Computed values

Compound & Symmetry & System & Functional & Remark & Result & observed \\
\hline
MnW₅ & No. 65 & moments aligned ferromagnetically & DFT-PBEsol & - & volume 15.0 Å³ per atom & - \\
Mg₂Sc₆O & No. 225 & -4.5% (110) biaxial strain, out-of-plane dimension fixed & DFT-HSE06 & - & density of states within about 0.2 eV of the Fermi level 0.662 states/eV per atom; energy relative to the unstrained cell 48.35 meV/atom; mean in-plane stress, positive in tension -9.128 GPa & - \\
C49 TiSi₂ & - & - & DFT-PBEsol & - & volume 13.9 Å³ per atom & TiSi2 (Fddd): volume 14.14 Å³/atom (diffraction) \\
Ca₂HfTiO₆ & No. 124 & - & DFT-PBEsol & doubtful & mean electron mass 1.15 electron masses & - \\